Q: What does optB88-vdW give for a BaScZn2(110) slab (P4/mmm) (t_film = 7.5 Å)?
A: The work function is 1.76 eV.

Q: What does r2SCAN give for the (110) surface of Ni5CuAl4 (P4/mmm) (8.1 Å film)?
A: The surface energy is 1.79 J/m2.

Q: What does LDA give for a neutral native Cu interstitial in Cu2MgSr (P6_3/mmc) (32 atoms per supercell, pure elements as reference) (remark: doubtful: it includes the strain energy of another functional's geometry)?
A: The formation energy is 0.74 eV.

Task: estimate the PBEsol result for a neutral Cu vacancy in CuIn2Se3Cl (P1) (35-atom cell, from the pure elements).
Answer: formation energy 0.86 eV

Q: What does r2SCAN give for a Pb dopant on a Bi site (site 2 of 4) in Bi8La4Ni3 (P-4m2) (on 1 of 16 sublattice sites)?
A: The density of states within about 0.4 eV of the Fermi level is 0.647 states/eV per atom.

Q: What does PBEsol give for CrPt2Ru3 (Pm)?
A: The volume is 13.5 Å³/atom.

Task: estimate the HSE06+D3 result for CuC4NH3I (P-1).
Answer: volume 13.2 Å³/atom

Task: estimate the HSE06+D3(BJ) result for a Bi dopant on a Se site (site 3 of 4) in In8SSe4Te3 (P3m1) (on 1 of 12 sublattice sites).
Answer: calculated gap between filled and empty levels 0.074 eV and largest spin moment on one atom 0.200 μB

Q: What does PBEsol give for CuNNa2 (P4/mmm) (remark: doubtful: the cell and its end members may not have kept one structure)?
A: The energy of mixing from Cu3N and Na3N in the Pm-3m structure is -213.6 meV/atom.

Q: What does HSE06 give for an InRh4Se8(001) slab (F-43m) (t_film = 15.8 Å)?
A: The density of states within about 0.2 eV of the Fermi level is 0.315 states/eV per atom.

Q: What does HSE06 give for a (001) slab of Fe4Zn3 (parent-cubic {100} orientation, thickness of about 10 Å, with replacement of the outermost zinc by mercury)?
A: The calculated band gap is 0.00 eV.

Task: estimate the rev-vdW-DF2 result for a Zn dopant on a Cu site (next to 4 Al and 10 Cu) in Al3Cu7Ru2 (P3m1) (doped with 14.3% zinc).
Answer: density of states within about 0.4 eV of the Fermi level 0.530 states/eV per atom

Q: What does DSH give for Si substituting for O (site 1 of 5) in CaGe2O5 (P-1) (1 in 20)?
A: The calculated widest gap near the Fermi level is 3.770 eV and the calculated gap between filled and empty levels is 3.770 eV.

Task: estimate the PBEsol result for BaAg2GeS4 (I222).
Answer: volume 22.9 Å³/atom
Experiment gives BaAg2GeS4 (I-42m) a volume of 23.36 Å³/atom (diffraction).

Task: estimate the PBEsol result for Hg substituting for In in rock-salt InN (Fm-3m) (1 in 16).
Answer: substitution energy 2.87 eV

Task: estimate the N12-SX result for O12Sc6Te (R-3).
Answer: calculated smallest direct gap 5.702 eV

Q: What does r²SCAN+rVV10 give for a Co2MgNb(110) slab (Fm-3m) (t_film = 8.4 Å)?
A: The work function is 4.37 eV.

Task: estimate the r2SCAN result for HfO8TiZr2 (C2/m).
Answer: calculated widest gap near the Fermi level 2.910 eV and calculated gap between filled and empty levels 2.910 eV

Q: What does optPBE-vdW give for AlAsO4 (aluminium arsenate) (P2_1) (remark: doubtful)?
A: The hole mass (harmonic mean over directions) is 3.544 m_e.

Q: What does r2SCAN give for a FePt8(110) slab (I4/mmm) (t_film = 11.7 Å)?
A: The work function is 5.51 eV.

Q: What does PBEsol give for a B2 PtSc(110) slab (t_film = 13.8 Å)?
A: The work function is 3.67 eV.

Task: estimate the optB88-vdW result for Si substituting for P (site 3 of 3) in B5P3AsSb (R3m) (1 in 12).
Answer: calculated widest gap near the Fermi level 0.667 eV and calculated gap between filled and empty levels 0.000 eV

Q: What does PBEsol give for a (101) film of Ti4PtZn (about 9 Å thick, with Nb for the outermost Ti)?
A: The density of states within about 0.2 eV of the Fermi level is 1.060 states/eV per atom.

Q: What does PBEsol give for a W dopant on an In site in monoclinic indium digermanate (on 1 of 6 sublattice sites) (remark: doubtful: the moment doesn't fit the electron count, so bands are partly filled on this k-mesh)?
A: The net spin moment of the cell is 1.444 μB and the largest spin moment on one atom is 0.615 μB.